DFT results

At the r2SCAN level, LuFeNO (P4/mmm, No. 123) (remark: doubtful: the run may have ended in a false, metastable or unconverged electronic or spin state) shows a DOS near E$_{F}$ (about ±0.2 eV) of 0.404 states/eV per atom, a mean magnitude of the group velocity on the Fermi surface of 1.826 10⁵ m/s and a spin polarization near E$_{F}$ of -99.64 %.
According to WC, IrRuZnGa (F-43m, No. 216) has a DOS near E$_{F}$ (about ±0.2 eV) of 0.944 states/eV per atom and a mean magnitude of the group velocity on the Fermi surface of 4.309 10⁵ m/s.
At the HSE06 level, NpRu$_{2}$Si$_{2}$ (I4/mmm, No. 139) shows a DOS near E$_{F}$ (about ±0.2 eV) of 0.339 states/eV per atom, a spin polarization near E$_{F}$ of 8.11 % and a largest single-site spin moment (m$_{max}$) of 3.727 Bohr magnetons. In the lab, NpRu2Si2 (I4/mmm) shows an ordered moment of 1.5 μB (for Np).
According to rVV10, Ga$_{2}$Se$_{2}$Te (R3m, No. 160) (lattice parameters set to Sb$_{2}$Se$_{2}$Te values) has a DOS near E$_{F}$ (about ±0.2 eV) of 0.507 states/eV per atom.
At the BLYP level, La$_{2}$RhPt$_{3}$Sn$_{4}$ (P-4m2, No. 115) shows a DOS near E$_{F}$ (about ±0.2 eV) of 0.681 states/eV per atom.
According to PBEsol, Zr$_{2}$Ti$_{2}$Au (Cmmm, No. 65) has a DOS near E$_{F}$ (about ±0.2 eV) of 1.070 states/eV per atom, a Voigt–Reuss–Hill shear modulus of 43.38 GPa, a Hill-averaged Young's modulus of 116.0 GPa, a ν (Hill average) of 0.337, a longitudinal acoustic velocity (polycrystalline average) of 4.588 km/s and a speed of sound (shear waves, polycrystal) of 2.275 km/s.
At the LDA level, SnSeTe (P3m1, No. 156) (lattice parameters set to PtSeTe values) shows a DOS near E$_{F}$ (about ±0.2 eV) of 0.402 states/eV per atom and a mean magnitude of the group velocity on the Fermi surface of 9.687 10⁵ m/s.
At the r2SCAN+rVV10 level, WCu4 (I4/m) (on the lattice of WNi4) shows a DOS near E$_{F}$ (about ±0.2 eV) of 0.810 states/eV per atom.
According to r2SCAN, YZnSn2 (P4/nmm) (+3.6% uniaxial strain along [100]) has a DOS near E$_{F}$ (about ±0.2 eV) of 0.379 states/eV per atom, a strain energy of 8.561 meV/atom and a σ$_{uniaxial}$ (tensile > 0) of 3.277 GPa.
According to r2SCAN+rVV10, tetragonal TiIr (+1.6% strain along [110], no Poisson relaxation) has a DOS near E$_{F}$ (about ±0.2 eV) of 0.886 states/eV per atom, a mean magnitude of the group velocity on the Fermi surface of 4.377 10⁵ m/s, a strain energy of 3.864 meV/atom and a σ$_{uniaxial}$ (tensile > 0) of 5.221 GPa.
According to HSE06, α′-Ag3In (Pm-3m) (+2.4% uniaxial strain along [111]) has a DOS near E$_{F}$ (about ±0.2 eV) of 0.250 states/eV per atom and a mean magnitude of the group velocity on the Fermi surface of 14.48 10⁵ m/s.
At the PBEsol level, Fe9Ge (C2/m) (no spin) (remark: doubtful: the cells may differ in a second way, such as a distortion that only some of them made, so their differences needn't come from the stated change) shows a DOS near E$_{F}$ (about ±0.2 eV) of 1.143 states/eV per atom and a total energy with respect to the ferromagnetically initialised solution of 154.7 meV per Fe atom.
According to vdW-DF, Y2BiO2 (I4/mmm) has a DOS near E$_{F}$ (about ±0.2 eV) of 0.130 states/eV per atom.
According to PBEsol+SOC, UCoGa$_{5}$ (P4/mmm, No. 123) (ε_[001] = +2%, uniaxial) has a DOS near E$_{F}$ (about ±0.2 eV) of 0.878 states/eV per atom, a strain energy of 3.663 meV/atom and a σ$_{uniaxial}$ (tensile > 0) of 3.376 GPa.
At the HSE06 level, ZrTiMoPd (P4mm) shows a DOS near E$_{F}$ (about ±0.2 eV) of 0.474 states/eV per atom and a mean magnitude of the group velocity on the Fermi surface of 4.998 10⁵ m/s.
At the PBEsol level, cadmium orthogermanate (Cd$_{2}$GeO$_{4}$) (I4/mmm, No. 139) (lattice parameters set to Pb$_{2}$GeO$_{4}$ values) shows a DOS near E$_{F}$ (about ±0.2 eV) of 0.094 states/eV per atom.
At the SCAN level, molybdenum tetraboride (MoB$_{4}$) (Immm, No. 71) shows a DOS near E$_{F}$ (about ±0.2 eV) of 0.076 states/eV per atom.
According to rev-vdW-DF2, La$_{4}$Al$_{3}$Cd (C2/m, No. 12) has a DOS near E$_{F}$ (about ±0.2 eV) of 0.685 states/eV per atom.
According to rev-vdW-DF2, Mn$_{3}$Ge (Pm-3n, No. 223) has a DOS near E$_{F}$ (about ±0.2 eV) of 1.569 states/eV per atom, a spin polarization near E$_{F}$ of 43.10 % and a largest single-site spin moment (m$_{max}$) of 0.704 Bohr magnetons. Experimentally, Mn3Ge (hexagonal, breathing kagome, P63/mmc) has an ordered moment of 2.2 μB (for Mn, 10 K, polarized neutron diffraction).
At the PBEsol+SOC level, Os$_{3}$Ge (Pm-3m, No. 221) (lattice parameters set to Fe$_{3}$Ge values) shows a DOS near E$_{F}$ (about ±0.2 eV) of 1.281 states/eV per atom.
At the LDA level, Zr2In (Cmcm) shows a DOS near E$_{F}$ (about ±0.2 eV) of 0.933 states/eV per atom.
At the MS1 level, Cu$_{2}$InSn (Pmmn, No. 59) (Pmmn before relaxation) shows a DOS near E$_{F}$ (about ±0.2 eV) of 0.332 states/eV per atom.
At the HSE06 level, Sc$_{5}$RuPd$_{4}$ (P4/mmm, No. 123) shows a DOS near E$_{F}$ (about ±0.2 eV) of 0.412 states/eV per atom.
At the TASK level, Ru$_{7}$Co (Fm-3m, No. 225) (+1.6% (001) biaxial strain) shows a DOS near E$_{F}$ (about ±0.2 eV) of 1.028 states/eV per atom.